{"formula": "cubic SrF₂(110) surface", "sg": "Fm3̄m", "case": "d_slab = 16.3 Å", "xc": "DFT-LDA", "theoretical E_g^dir [eV]": 5.631}
{"formula": "PbSnO2Cl2", "sg": "Pc", "case": "sheet, 1 layer", "xc": "optB88-vdW", "remark": "doubtful: it includes the strain energy of another functional's geometry", "heat of formation [eV atom⁻¹]": -1.31}
{"formula": "rock-salt HfN", "sg": "Fm-3m", "case": "(001) surface, 13.5 Å film", "xc": "GGA-PBE", "remark": "doubtful: it includes the strain energy of another functional's geometry", "surface energy σ [J m⁻²]": 1.40}
{"formula": "HgZnSeTe", "sg": "R3m", "case": "(11-20) surface, 4.3 Å film", "xc": "PBE+D3", "ionisation energy [eV]": 5.37}
{"formula": "Hf₂ZrTiWN₅", "sg": "Imm2", "xc": "r²SCAN+rVV10", "density of states within about 0.4 eV of the Fermi energy [states/eV per atom]": 0.388}
{"formula": "B2 NiAl", "sg": "Pm-3m", "xc": "RPBE", "remark": "doubtful: it includes the strain energy of another functional's geometry", "heat of formation [eV atom⁻¹]": -0.62, "experiment": "formation enthalpy -28.3 kcal/mol (CsCl type, 298 K)"}
{"formula": "ordered GeS₀.₅Se₀.₅", "sg": "P2₁/m", "xc": "mBJ", "remark": "doubtful", "harmonic average of the effective mass of holes over crystal directions [m_e]": 0.621}
{"formula": "CrMoCN", "sg": "P3m1", "xc": "DFT-LDA", "remark": "doubtful", "density of states within about 0.2 eV of the Fermi energy [states/eV per atom]": 0.502, "mean magnitude of the group velocity on the Fermi surface [10⁵ m/s]": 3.970}
{"formula": "tungstenite (WS₂)", "sg": "P6₃/mmc", "case": "two-dimensional (2D) nanosheet, 2-layer slab", "xc": "HSE06@PBE", "ionisation energy [eV]": 5.52, "experiment": "WS2 (R3m): ionisation energy 5.74 eV (film, 1 layer)"}
{"formula": "SnSi₁₁", "sg": "Cm", "case": "Vac(Si) (q = 0) (site 11 of 11), 36-site supercell, μ_Si at the Si-rich limit", "xc": "r²SCAN", "ΔE_f [eV]": 1.46}
{"formula": "FeCoNi(100) surface", "sg": "I4mm", "case": "d_slab = 3.7 Å", "xc": "EAM (force field)", "surface energy σ [J m⁻²]": 2.04}
{"formula": "GaAl₂PAs₂(010) surface", "sg": "Imm2", "case": "d_slab = 12.0 Å", "xc": "PET-OMat-S (machine-learned potential)", "surface energy σ [J m⁻²]": 0.73}